Computed values

vdW-DF2 predicts that beta1-trinickel silicide has a magnetization M of 0.00 μ_B/atom. HSEsol gives ThMn12-type titanium beryllide a magnetization M of 0.00 μ_B/atom. RPBE gives ferberite (iron tungstate) [P2/c] (remark: in its own antiferromagnetic order) a magnetization M of 0.00 μ_B/atom. Experimentally, FeSi (phase not stated) has a saturation moment per atom of 0.1 μB (5 K, disordered alloy, per Fe atom, magnetisation measurements). DFT-LDA predicts that epsilon-iron monosilicide [P213] has a magnetization M of 0.00 μ_B/atom. PBE0 gives tetragonal GdRh2Si2 [I4/mmm] (remark: in its own antiferromagnetic order) a magnetization M of 0.00 μ_B/atom. Measurements on Cs2AgF4 (Cmce) find a saturation moment per atom of 0.1286 μB (saturation magnetization). r2SCAN meta-GGA gives Cs2AgF4 [Cmce] a magnetization M of 0.14 μ_B/atom. rev-vdW-DF2 predicts that L12 uranium trialuminide (remark: in its own antiferromagnetic order) has a magnetization M of 0.00 μ_B/atom. BEEF-vdW predicts that monoclinic CuHg(SeO3)2 [P21/c] (remark: in its own antiferromagnetic order) has a magnetization M of 0.00 μ_B/atom. SCAN gives orthorhombic VOCl (vanadium(III) oxychloride) [Pmmn] (remark: in its own antiferromagnetic order) a magnetization M of 0.00 μ_B/atom. optB86b-vdW gives Li2EuGeS4 [I-42m] a magnetization M of 0.87 μ_B/atom. As measured, Co2TiSi (Fm-3m) has a saturation moment per atom of 0.49 μB (L2_1). vdW-DF-cx gives cubic Co2TiSi [Fm-3m] a magnetization M of 0.49 μ_B/atom. PBE+D3 gives cubic Ni2SiO4 (nickel orthosilicate) [Fd-3m] (remark: D3 may have made this false; in its own antiferromagnetic order) a magnetization M of 0.00 μ_B/atom. r²SCANh gives wolframite-type manganese tungstate (remark: in its own antiferromagnetic order) a magnetization M of 0.00 μ_B/atom. MS2 predicts that rock-salt cerium monosulfide (remark: in its own antiferromagnetic order) has a magnetization M of 0.00 μ_B/atom. r²SCAN+D3 predicts that hexagonal Pt2B [P63/mmc] has a magnetization M of 0.00 μ_B/atom. r²SCAN0 predicts that hexagonal Sc5Sn3 [P63/mcm] has a magnetization M of 0.00 μ_B/atom.